Calculated properties

When a neutral Ge vacancy (site 1 of 2) in SnGeSiN4 (space group Pm) (28-atom cell) is calculated with rSCAN, the maximum local spin moment is 0.645 μ_B. We ran r2SCAN meta-GGA on a sheet of MoS$_4$Ta and found that its nearest-neighbor distance averaged over all atoms is 2.429 Å, its vertical height h between the lowest and highest atoms is 3.103 Å, its length of lattice vector a is 3.275 Å, its unit cell dimension b is 5.683 Å and its average bond length from S to its 3 closest atoms is 2.439 Å. We ran r2SCAN meta-GGA on InN$_5$Sc$_2$Y$_2$ (100) (space group C2/m, No. 12) (14.3 Å film) (remark: doubtful: it includes the strain energy of another functional's geometry) and found that its surface formation energy is 3.28 J m⁻². When Si$_4$TaW (010) (space group Cmmm, No. 65) (11.9 Å film) is calculated with r2SCAN meta-GGA, the surface formation energy is 2.31 J m⁻². We ran HSE06@PBE on the (10-10) surface of 2H-SiC (space group P63mc) (5.4 Å film, hydrogen-capped) and found that its computed E$_g$ is 4.48 eV. As measured, bulk SiC (2H, P63mc) has a band gap of 3.2 eV. When AlCoMn$_2$ (space group F$\bar{4}$3m, No. 216) is calculated with r2SCAN meta-GGA, the length of lattice vector a is 5.906 Å. Experiment gives it a = 5.798 Å (polycrystal, powder X-ray diffraction). When an In substitutional on Al ($\mathrm{In_{Al}}$) in B2 AlNi (space group Pm$\bar{3}$m, No. 221) (1 in 16) is calculated with DFT (PBE), the length of lattice vector a is 2.912 Å, the doped-site bond distance d$_{avg}$, averaged over the 8 nearest neighbours is 2.607 Å and the change in average atomic volume is 1.955 %. When a sheet of Bi$_4$Sb$_2$Te$_9$ is calculated with DFT (PBEsol), the CBM depth below vacuum is 4.41 eV. We ran PBE+D3 on hcp Zn (10$\bar{1}$0) (space group P6$_3$/mmc, No. 194) (13.7 Å film) and found that its computed E$_g$ is 0.00 eV. Measurements on bulk Zn (P63/mmc) find a band gap of 0 eV (a metal, no gap). We ran rigid-ion Morse (force field) on GeO$_8$Si$_2$Sn (space group P$\bar{1}$, No. 2) and found that its shear sound speed (polycrystalline) is 5.009 km s⁻¹ and its Debye temperature Θ$_D$ from the average sound velocity is 786.3 K. We ran r2SCAN meta-GGA on Y2ScInAl8N12 (space group Cm) and found that its computed E$_g$ is 3.26 eV. When a (111) film of Ta (about 10 Å thick) is calculated with LDA (VWN), the computed E$_g$ is 0.00 eV. We ran rev-vdW-DF2 on GeSb$_2$Te$_4$ (space group R3m, No. 160) and found that its length of lattice vector a is 4.282 Å and its unit-cell edge length c is 41.22 Å. We ran GFN1-xTB (tight binding) on zincblende Si$_{0.5}$Ge$_{0.5}$ (space group F$\bar{4}$3m, No. 216) and found that its Debye temperature Θ$_D$ from the average sound velocity is 384.6 K. We ran PET-OMat-S (machine-learned potential) on Al$_3$C$_3$Zn (space group R3m, No. 160) and found that its cell volume per atom is 11.9 Å^3/atom. When a (110) film of AuPd (about 10 Å thick ({100} on the underlying cubic axes)) is calculated with r2SCAN+SOC (remark: doubtful), the density of states within about 0.2 eV of the Fermi energy is 0.773 states/eV per atom. We ran MACE-MPA-0 (machine-learned potential) on a neutral H interstitial ($\mathrm{H_{i}}$) in Co$_2$ScTa (space group P4/mmm, No. 123) (32-atom cell, from the pure elements) and found that its energy of formation is -0.66 eV. We ran vdW-DF on As substituting for S (site 4 of 4) in WMoS2Te2 (space group Pm) (12.5% As) (remark: doubtful: it relaxed to a cell whose proportions differ from the given one's by over 8%) and found that its density of states within about 0.4 eV of the Fermi energy is 0.350 states/eV per atom. We ran PET-MAD-S 1.6 (machine-learned potential) on a Ge substitutional on In ($\mathrm{Ge_{In}}$) (next to 4 P) in AsGa$_2$In$_2$P$_3$ (space group R3m, No. 160) (1 in 8) and found that its substitution energy E$_{sub}$ is 0.83 eV. When a neutral Bi antisite on the Te site ($\mathrm{Bi_{Te}}$) (6-fold site) in a sheet of Bi$_2$GeTe$_4$ (under +1% of biaxial strain in its plane, 28-atom cell) is calculated with r2SCAN meta-GGA (remark: doubtful), the net magnetic moment of the simulation cell (spin only) is 1 μ_B and the maximum local spin moment is 0.139 μ_B. When pseudocubic CdIn$_2$Se$_4$ is calculated with MACE-MPA-0 (machine-learned potential), the cell volume per atom is 30.8 Å^3/atom. We ran Stillinger-Weber (force field) on ordered Cd$_{0.5}$Zn$_{0.5}$S (space group P3m1, No. 156) and found that its cell volume per atom is 22.1 Å^3/atom. We ran DFT (PBEsol) on a neutral Ge vacancy (site 3 of 5) in SiGe5N8 (space group Pm) (28-atom cell, from the pure elements) and found that its energy of formation is 9.35 eV. We ran DFT (PBEsol) on CoSnTh (space group P$\bar{6}$2m, No. 189) and found that its enthalpy of formation is -0.57 eV/atom. When a F substitutional on O ($\mathrm{F_{O}}$) (4-fold site) in yavapaiite-type BaGeO$_8$P$_2$ (1 in 24) is calculated with PBE+D3 (remark: doubtful: it includes the strain energy of another functional's geometry), the substitution energy E$_{sub}$ is 1.83 eV. We ran r2SCAN meta-GGA on ordered ZrSi$_{0.5}$Ge$_{0.5}$ (space group P2$_1$/m, No. 11) and found that its density of states within about 0.2 eV of the Fermi energy is 0.238 states/eV per atom. When Ge$_2$Pt (010) (space group Pnnm, No. 58) (6.3 Å film) is calculated with rSCAN (remark: doubtful: it includes the strain energy of another functional's geometry), the surface formation energy is 1.06 J m⁻². We ran mBJ on GeHfO$_8$SiSn (space group Imm2, No. 44) and found that its computed E$_g$ is 3.30 eV. We ran HSE06@PBE on a sheet of ordered W$_{0.5}$Mo$_{0.5}$Te$_2$ (space group Pmma, No. 51) (2 layers) and found that its CBM depth below vacuum is 3.43 eV. When a neutral Se-on-S antisite (site 2 of 3) in Pt3TeS3Se2 (space group Cm) (27-atom cell) is calculated with r2SCAN+rVV10 (remark: doubtful), the density of states within about 0.4 eV of the Fermi energy is 0.203 states/eV per atom. We ran DFT (PBEsol) on a neutral Si vacancy (site 3 of 9) in SnSi9 (space group Cm) (30-atom cell) and found that its computed occupied-unoccupied gap is 0.000 eV. When a (110) film of AlRu (about 12 Å thick, with Zr for the outermost Al) is calculated with DFT (PBE), the work function is 4.34 eV.